DFT results

Compound & Symmetry & Case & Method & Volume [Å³/atom] & measured \\
\hline
lead diselenide & I4/mcm & at 1 GPa & GFN1-xTB (tight binding) & 23.1 & - \\
Cd$_{2}$ZnS$_{2}$Te & Imm2 & - & r2SCAN & 26.3 & - \\
CsAgMgTe$_{2}$ & I$\bar{4}$m2 & under uniaxial strain of -1.5% in the [100] direction & PBEsol+D3(BJ)-ATM & 29.9 & - \\
SnC$_{3}$Si$_{6}$ & Cm & - & PBEsol & 15.0 & - \\
K2NiF4-type C2S & I4/mmm & biaxial ε$_{∥}$ = -1%, (100) plane & HSE06 & 10.4 & unstrained Ca2SiO4 (P21/c): volume 12.33 Å³/atom (diffraction) \\
dimanganese nitride & P6$_{3}$/mmc & at 4 GPa & LAK & 8.8 & - \\
Mg$_{2}$Cd$_{2}$ZnSe$_{5}$ & Imm2 & - & vdW-DF3-opt2 & 26.6 & - \\
half-Heusler HfIrAs & - & - & PBEsol & 18.7 & - \\